- pyrochlore-type indium disilicate, under 6 GPa pressure: GGA-PBEsol hole effective mass (harmonic mean over directions) 1.571 m_0
- WMoGe2Si2 (No. 8), -2% (010) biaxial strain: SevenNet-l3i5 (machine-learned potential) strain energy per atom 11.31 meV per atom, average in-plane stress (tensile positive) -6.437 GPa
- CaPbSn2O6 (P4mm): SevenNet-l3i5 (machine-learned potential) ΔHf -1.73 eV/atom
- CsCl-type InRh (Pm-3m): GGA-PBEsol bulk modulus K 175 GPa
- SiWN2 (P3m1): GGA-PBE density of states N(E) averaged over approximately EF ± 0.2 eV 0.089 states/eV per atom
- Na2O (Pn-3m): rVV10 volume 21.2 Å³ per atom; vs experiment: Na2O (Fm-3m): volume 14.25 Å³/atom (diffraction)
- Ge2BiSbTe5 (No. 1), P1 atomic arrangement with 67% mixed pairs: rVV10 (remark: doubtful: it includes the strain energy of another functional's geometry) ΔHf -0.09 eV/atom
- InScN2 (No. 160): GGA-PBEsol shear modulus (VRH average) 45.88 GPa, Young's modulus (Voigt–Reuss–Hill average) 124.2 GPa, elastic tensor component C11 229.6 GPa, elastic tensor component C12 113.5 GPa, elastic tensor component C13 90.25 GPa
- Fe2PdNiB2 (No. 42): revPBE density of states N(E) averaged over approximately EF ± 0.2 eV 0.684 states/eV per atom, spin polarization around the Fermi energy -30.94 %, largest atomic spin magnetic moment 2.167 Bohr magnetons
- Pb2HfSnO6 (No. 123): SevenNet-0 (machine-learned potential) (remark: without LO-TO splitting) highest Γ-point phonon frequency 724 cm^-1
- Ag3SnP7 (No. 11), +1% (001) biaxial strain: HSE06@PBE computed minimum direct energy gap 1.324 eV
- ZrTi3Si4 (No. 26), Pmc21 atomic arrangement with 40% mixed pairs: GGA-PBEsol volume 15.3 Å³ per atom
- ZrTiSiGe (No. 6): LDA density of states N(E) averaged over approximately EF ± 0.2 eV 0.274 states/eV per atom
- PtNi3Al4 (Pm), +2% uniaxial strain along [010]: GGA-PBEsol d_max from Al to its first coordination shell 2.952 Å, average lateral strain -0.565 %
- FePt3 (No. 123): SCAN magnetization M 0.00 μB/atom; vs experiment: FePt3 (disordered fcc, Fm-3m): saturation moment per atom 1 μB (disordered by cold working, low temperature)
- K4PtNiH4 (No. 123): GGA-PBEsol a 4.024 Å, unit-cell parameter c 11.98 Å, density 3.546 g cm⁻³, nearest-neighbor distance averaged over all atoms 2.074 Å, minimum first-shell distance around Ni 1.564 Å, d_max from Ni to its first coordination shell 1.564 Å
- BaSrPd4As4 (No. 12): PET-OMAD-S (machine-learned potential) frequency of the lowest Γ-point optical mode (negative values denote imaginary frequencies) 12.55 cm^-1
- skutterudite cobalt triantimonide: GGA-PBE volume 23.7 Å³ per atom; vs experiment: volume 23.69 Å³/atom (diffraction)
- ReSTe (No. 160): PBE+D3(BJ) elastic tensor component C13 34.06 GPa, elastic tensor component C33 65.39 GPa, elastic tensor component C44 8.15 GPa, Voigt-Reuss-Hill Poisson ratio ν_VRH 0.311
- SnGeO4 (No. 113): GGA-PBEsol computed minimum direct energy gap 0.987 eV
- TlAu3S2 (C2/m), on the lattice of KAu3S2: r²SCAN+rVV10 computed band gap 1.06 eV
- PbCdTe2 (No. 74): GGA-PBE (remark: doubtful: it includes the strain energy of another functional's geometry) total energy with respect to the R-3m-ordered phase 10.50 meV per atom
- Sn7Si (No. 156): PET-OMAD-S (machine-learned potential) volume 32.7 Å³ per atom
- MgCu2Te3 (P3m1): GGA-PBEsol volume 27.0 Å³ per atom